DFT results

crystal	symmetry	system	method	remark	result	experiment
In2Ga2AlN5	R3m	+3% uniaxial strain along [11-20], other dimensions held	DFT (LDA)	-	average distance from each atom to its closest neighbor 2.135 angstrom; shortest Ga–neighbor distance in the first coordination shell 2.082 angstrom; d<sub>max</sub> from Ga to its first coordination shell 2.205 angstrom	-
antiperovskite Mn<sub>3</sub>GaC	-	-	DFT (LDA)	-	V/N 10.4 Å^3/atom	volume 11.83 Å³/atom (diffraction)
Ga6P2As3Sb	Cm	-	DFT (r2SCAN)	-	V/N 22.8 Å^3/atom	-
K<sub>5</sub>AuPAs	No. 186	-	DFT (LDA)	-	heat of formation -0.45 eV atom⁻¹	-
FePdNi<sub>2</sub>	No. 160	-1% uniaxial strain along [0001]	DFT-PBEsol	-	electronic DOS in a window of about ±0.2 eV centered on the Fermi energy 1.208 states/eV per atom; average v<sub>F</sub> 2.628 10⁵ m/s; near-E<sub>F</sub> spin polarization -67.69 %; largest local magnetic moment (spin contribution) 2.686 μB; E<sub>strain</sub> 1.290 meV per atom; uniaxial tensile stress (negative in compression) -3.202 GPa	-
PtNiGe	No. 119	-	DFT-PBE	-	electronic DOS in a window of about ±0.2 eV centered on the Fermi energy 0.327 states/eV per atom; average v<sub>F</sub> 8.228 10⁵ m/s	-
InGaAl2P4	Pm	-	DFT-PBE	-	computed direct gap E<sub>g</sub>,dir 1.325 eV	-
TaWAs<sub>2</sub>	No. 25	-1.2% biaxial strain in the (100) plane	DFT-PBEsol	without LO-TO splitting	maximum zone-center phonon frequency (no LO-TO splitting) 279 cm^-1	-